Calculated properties

Task: estimate the RPBE ΔSCF on r²SCAN+rVV10 geometries result for a C atom (bonded to 2 O, and to Ni of the surface) of intact adsorbed CO2 on NiAl(110) (clean surface) (coverage 1.08 per nm²) (remark: its lab check passed, but had no case like this; at best metastable, as a reacted form is lower).
Answer: carbon 1s electron binding energy below the Fermi level after calibration against a single experimental peak 286.57 eV

Task: estimate the HSE06 on r²SCAN geometries result for an In atom (neighbours O at 2.04, 2.11, 2.15, 2.15 and 2.17 Å; nearest metal Zn at 3.12 Å; 2.61 Å from the defect) at an O vacancy (charge +1; the missing O was bonded to 3 In and 1 Ga; nearest metals In at 2.4 Å, In at 2.4 Å, In at 2.6 Å, Ga at 2.9 Å and Zn at 3.1 Å) in amorphous In-Ga-Zn oxide (In:Ga:Zn = 1:2:1) (remark: a learned potential made the glass; it may ionize in a larger cell; this form is never the stable one in HSE06).
Answer: s contribution to the local spin moment in the PAW sphere 0.004 electrons, on-site p spin magnetisation within the PAW radius -0.001 electrons and on-site d spin population (PAW sphere) 0.000 electrons

Q: What does RPBE-D3//r²SCAN+rVV10 give for WCl5 adsorbate on a dried a-SiO2 slab with strained, exposed Si and 1.4 free OH groups/nm² (coverage 0.69 per nm², reacted: its W on 1 O, 1 of its Cl on 1 Si, inserted into a surface bond, and in the surface 1 Si-O bond opened) (remark: the same calculation in r2SCAN+rVV10 missed its lab check; one small patch, and a learned potential made the glass; the surface is metastable, as it has a lower form; other products may be lower)?
A: The E_ads for reactive adsorption from the gas phase (negative if exothermic) is -1.81 eV.

Q: What does RPBE//rev-vdW-DF2 give for D023 hafnium trialuminide?
A: The enthalpy of formation is -0.39 eV/atom.
Measurements on HfAl3 (I4/mmm) find a formation enthalpy of -0.3835 eV/atom (powder, 300 K, high-temperature direct drop calorimetry).

Task: estimate the DFT-PBEsol result for diffusion of W-site Cu via W vacancies in bcc tungsten (path: the lowest for long-range travel).
Answer: barrier height for migration 1.76 eV

Task: estimate the r²SCAN with HSE06 band edges result for a Ga-on-Hf substitution in triclinic HZO [P-1, no. 2] (an ordered alloy, with the pure elements as reservoirs) (remark: not checked against measurements).
Answer: formation energy (EF = Eg/2) 6.45 eV and ground-state defect charge for EF − EV = Eg/2 -1 e

Q: What does RPBE at r²SCAN's lattice give for a Cl-on-C substitution adjacent to a Si-on-C antisite defect in 4H-silicon carbide (4H polytype, charge +3, C1 symmetry, local vibrational mode: the highest of 2, in a phonon gap) (remark: its lab check passed, but had no case like this)?
A: The harmonic wavenumber is 685 cm^-1.

Q: What does ωB97M(2)//PBE0-D3(BJ) give for the gas-phase reaction NiBr2 + SiH4 → NiHBr + SiH3Br (remark: not checked against measurements; the program warned about an electronic state)?
A: The enthalpy of reaction at 298 K is 85.9 kJ mol⁻¹.

Task: estimate the rev-vdW-DF2 result for SiMe3(OEt) adsorbed on bare Ru(0001) (coverage 0.99 per nm², intact) (remark: the same calculation in r2SCAN+rVV10 missed its lab check; at best metastable, as a reacted form is lower in r2SCAN+rVV10).
Answer: E_ads (negative for stable adsorption) -0.85 eV

Q: What does a mean-field microkinetic model on r²SCAN+rVV10//rev-vdW-DF2 (worse than guessing on published processes) give for thermal ALD of Mo on Mo(110) from Mo(CO)6, then H2O (doses: 10 Pa for 2 s then 100 Pa for 10 s, with 5 s purges) (remark: this model missed its lab check; the model has no sink for the precursor's carbon, so any that stays limits growth; saturation is unsure, as dense layers rebuild the surface; no growth of Mo, with solid C favoured; that may be false, as this functional puts deposition too far uphill)?
A: The net Mo deposition per ALD cycle at 100 °C is 0.0061 atoms/nm².

Task: estimate the r²SCAN with semicore states result for an O atom (bonded to 1 In and 2 Ga at 1.85 to 2.28 Å) in reduced-density amorphous InGaZnO4 (ρ = 5.53 g cm⁻³) (defect-free, quenched sample 4) (remark: such values missed their lab check; a learned potential made the glass).
Answer: ¹⁷O quadrupole coupling constant (C_Q) 5.64 MHz

Task: estimate the HSE06-D3(BJ)//r²SCAN+rVV10 result for isopropanol adsorbed on a-HfO2 (6.7 OH/nm²) (1.19 nm² cell) (remark: not checked against measurements; one patch of a glass that a learned potential made).
Answer: ΔE_ads for the molecularly adsorbed state (negative = stable) -1.26 eV